Computed values

Crystal  Space group  Functional  Result  lab value
intermetallic Pd6AuIn  P-6m2, no. 187  DFT (r2SCAN)  mean atomic volume 16 Å³ per atom  -
intermetallic Sc2PtGa2  P4/mbm, no. 127  DFT (r2SCAN)  density of states at the Fermi energy 0.55 per eV per atom  -
ordered Mg2PtIn0.5Ga0.5  P-6m2, no. 187  DFT (r2SCAN)  mean Bader atomic volume of magnesium 6.7 Å^3; mean Bader atomic volume of platinum 39.2 Å^3; mean Bader atomic volume of indium 23.6 Å^3; mean Bader atomic volume of gallium 20.8 Å^3  -
YScSi4CN6  P63mc, no. 186  DFT (r2SCAN)  hole effective mass m_h* in the (001) plane 0.54 m₀; hole eff. mass (c direction) 4.0 m₀  -
C24H18N6O2  P-1  hybrid DFT (HSE06)  calculated band gap 2.5 eV  -
rock-salt MgS  Fm-3m  DFT (r2SCAN)  electron band mass 0.37 m₀  -
calcium thorium hydride (Ca2ThH8)  Immm, no. 71  r2SCAN shifted to the HSE06 gap  calculated offset of the absorption onset above the band gap 1.07 eV; lowest photon energy with direct absorption coefficient α_dir ≥ 10 μm⁻¹ 3.49 eV; absorption coefficient at 589 nm from direct transitions 0.00 per μm; ideal solar cell efficiency for a 0.5 μm thick absorber with direct absorption only 1.4 %  -
C5H7BClNO2  Pc, no. 7  r2SCAN+rVV10  mean atomic volume 10 Å³ per atom  volume = 10.33 Å³/atom (90 K, diffraction)